* Ba2BiO6Ta in C2/m: WC atomic volume 15.7 Å3/atom
* In2GaAlO6 in P-6m2, -0.5% biaxial strain in the (0001) plane: GW (G₀W₀@PBE) computed Eg 3.49 eV
* NTa in P63mc: rSCAN (remark: doubtful: it includes the strain energy of another functional's geometry) total energy with respect to the P-62m structure 447.7 meV atom⁻¹
* ordered In0.5Al0.5P in P3m1: GW (G₀W₀@PBEsol) computed Eg (direct) 2.271 eV; vs measured: In0.5Al0.5P (zincblende random alloy, F-43m): smallest direct gap = 2.6 eV (film, low-temperature optical absorption)